HSE03 run on Cu2InGaO4 (space group P-3m1), +0.8% isotropic strain within the (10-10) plane finished: calculated electronic band gap = 1.38 eV
DFT-LDA run on VPtSe4 (space group P-3m1) finished: net spin moment = 0.20 μB/atom
PBE+U run on Na2CoRe2O8 (space group P-1) finished: net spin moment = 0.08 μB/atom
r2SCAN0 run on ordered Cd0.5Zn0.5Te (space group P3m1), +0.5% isotropic strain within the (0001) plane finished: calculated electronic band gap = 2.48 eV
GW (G0W0 from PBE) run on HfSnS4 (space group P-3m1), +0.8% isotropic strain within the (0001) plane finished: calculated minimum vertical band gap = 2.546 eV
DFT (PBE) run on AgLiTa2O6 (space group Cmmm), at 2 GPa finished: a = 7.750 Å, lattice parameter b = 7.792 Å, lattice parameter c = 3.965 Å, ρ_calc = 7.945 g/cc, nearest-neighbor distance averaged over all atoms = 2.087 Å, min. Ta–1NN distance = 1.982 Å
DFT (PBE) run on ordered Si0.5Ge0.5 (space group P21/m) finished: min. Si–1NN distance = 2.369 Å, largest Si–ligand distance in the first coordination shell = 2.438 Å
MACE-MPA-0 (machine-learned potential) run on Ca2HfSnO6 (space group Amm2) finished: lowest zone-center optical phonon frequency (negative if imaginary) = -151.7 1/cm
DFT (PBE) run on Au4In3Sn (space group Pmm2), -1.2% strain applied along the [001] axis finished: volume = 22.1 Å^3/atom
DFT (PBEsol) run on BaPbZr2O6 (space group Pmm2) finished: shear modulus (VRH average) = 72.08 GPa, Young's modulus (Voigt–Reuss–Hill average) = 185.4 GPa, Poisson's ratio (Voigt–Reuss–Hill average) = 0.286, longitudinal wave speed c_L in a polycrystal = 5.830 km s⁻¹, v_t (polycrystal) = 3.191 km s⁻¹
PBE0@PBE run on InGaO3 (space group R32) finished: calculated electronic band gap = 3.62 eV [measured: InGaO3 (β-Ga2O3 type, C2/m): band gap = 3.3 eV (approximate)]
DFT (PBEsol) run on Ba2LaCu2TlO7 (space group Pmm2), -0.5% uniaxial strain along [001] finished: volume = 14.6 Å^3/atom
DFT (PBEsol) run on SbAs (space group R3m) finished: volume = 25.1 Å^3/atom [measured: SbAs (R-3m): volume = 25.35 Å³/atom (diffraction)]
DFT (r2SCAN) run on CdAs (space group P63/mmc) finished: volume = 22.7 Å^3/atom
WC run on ilmenite-type MgSnO3 (space group R-3), -1.5% biaxial strain in the (0001) plane finished: electron effective mass = 0.28 m₀
DFT-LDA run on ordered Hg0.5Zn0.5S (space group P3m1), -3.6% isotropic strain within the (0001) plane finished: lowest zone-center optical phonon frequency (negative if imaginary) = 30.26 1/cm